Computed values

| Compound | Symmetry | measured | Theory | Result |
|---|---|---|---|---|
| HgAsSb | P4/nmm | - | DFT-PBEsol | ρ 9.056 g/cm^3; average nearest-neighbor distance 2.793 Å; lattice parameter along the a axis 4.108 Å; cell parameter along the c axis 8.636 Å; mean bond length between the As site and its 6 nearest neighbours 2.872 Å |
| Ba2PdLi3Ga4 | P-4m2, tetragonal | - | DFT-r2SCAN | ρ 4.862 g/cm^3; average nearest-neighbor distance 2.784 Å; lattice parameter along the a axis 4.504 Å; cell parameter along the c axis 11.46 Å; average distance from the Li site to the atoms in its nearest-neighbour shell 2.702 Å |
| cubic lanthanum titanium trioxide | - | a = 3.92 Å (diffraction) | DFT-r2SCAN | ρ 6.394 g/cm^3; average nearest-neighbor distance 2.131 Å; lattice parameter along the a axis 3.936 Å; mean bond length between the Ti site and its 6 nearest neighbours 1.968 Å |
| Ta3Ni | Pm-3n, cubic | - | DFT-r2SCAN | ρ 15.32 g/cm^3; average nearest-neighbor distance 2.610 Å; lattice parameter along the a axis 5.070 Å; mean bond length between the Ni site and its 12 nearest neighbours 2.834 Å |
| CaFeRhP2 | C2, monoclinic | - | DFT-r2SCAN | ρ 5.784 g/cm^3; average nearest-neighbor distance 2.378 Å; lattice parameter along the a axis 5.507 Å; b-axis length 16.56 Å; cell parameter along the c axis 5.630 Å; angle β between the conventional lattice vectors a and c 119.0 deg |
| K2CuAuI6 | I4/mmm, tetragonal | - | DFT-r2SCAN | ρ 4.647 g/cm^3; average nearest-neighbor distance 2.905 Å; lattice parameter along the a axis 8.140 Å; cell parameter along the c axis 11.87 Å; average distance from the I site to the atoms in its nearest-neighbour shell 2.798 Å |
| CaBF5 | Pmn21, orthorhombic | - | DFT-r2SCAN | ρ 3.241 g/cm^3; average nearest-neighbor distance 1.685 Å; lattice parameter along the a axis 4.764 Å; b-axis length 7.830 Å; cell parameter along the c axis 4.008 Å; mean bond length between the Ca site and its 11 nearest neighbours 2.576 Å |
| FeO4 | I-42m, tetragonal | - | HSE06+D3 | ρ 2.552 g/cm^3; average nearest-neighbor distance 1.571 Å; lattice parameter along the a axis 4.409 Å; cell parameter along the c axis 8.024 Å; mean bond length between the Fe site and its 4 nearest neighbours 1.571 Å |
| Rh2GaAs | Pmc21, orthorhombic | - | DFT-r2SCAN | ρ 9.511 g/cm^3; average nearest-neighbor distance 2.452 Å; lattice parameter along the a axis 3.413 Å; b-axis length 6.323 Å; cell parameter along the c axis 5.670 Å; mean bond length between the Ga site and its 6 nearest neighbours 2.516 Å |
| HfZrMoSe6 | P312 | - | r2SCAN+rVV10 | ρ 6.425 g/cm^3; average nearest-neighbor distance 2.622 Å; lattice parameter along the a axis 6.358 Å; cell parameter along the c axis 6.197 Å; mean bond length between the Mo site and its 6 nearest neighbours 2.610 Å |
| BaSrMgGa2P4 | Cm | - | DFT-r2SCAN | ρ 4.119 g/cm^3; average nearest-neighbor distance 2.573 Å; lattice parameter along the a axis 15.43 Å; b-axis length 3.907 Å; cell parameter along the c axis 7.247 Å; angle β between the conventional lattice vectors a and c 108.9 deg |
| Sc5SbTe4 | Immm, orthorhombic | - | DFT-r2SCAN | ρ 5.582 g/cm^3; average nearest-neighbor distance 2.925 Å; lattice parameter along the a axis 4.159 Å; b-axis length 5.886 Å; cell parameter along the c axis 20.83 Å; mean bond length between the Sb site and its 6 nearest neighbours 2.903 Å |
| ScTlSe2O8 | P-3m1, trigonal | - | DFT-HSE06 | ρ 4.088 g/cm^3; average nearest-neighbor distance 1.801 Å; lattice parameter along the a axis 5.510 Å; cell parameter along the c axis 8.270 Å; mean bond length between the Se site and its 4 nearest neighbours 1.632 Å |
| BiInTe3 | R3m | - | DFT-r2SCAN | ρ 7.335 g/cm^3; average nearest-neighbor distance 3.090 Å; lattice parameter along the a axis 4.415 Å; cell parameter along the c axis 28.43 Å; mean bond length between the In site and its 6 nearest neighbours 3.102 Å |
| Hf2Ge2TiO10 | R3m, rhombohedral | - | DFT-r2SCAN | ρ 8.081 g/cm^3; average nearest-neighbor distance 2.055 Å; lattice parameter along the a axis 3.457 Å; cell parameter along the c axis 42.30 Å; mean bond length between the Ge site and its 8 nearest neighbours 2.079 Å |
| Lu2S2Te | Immm, orthorhombic | - | DFT-HSE06 | ρ 6.302 g/cm^3; average nearest-neighbor distance 2.742 Å; lattice parameter along the a axis 4.099 Å; b-axis length 5.266 Å; cell parameter along the c axis 13.22 Å; mean bond length between the Lu site and its 6 nearest neighbours 2.789 Å |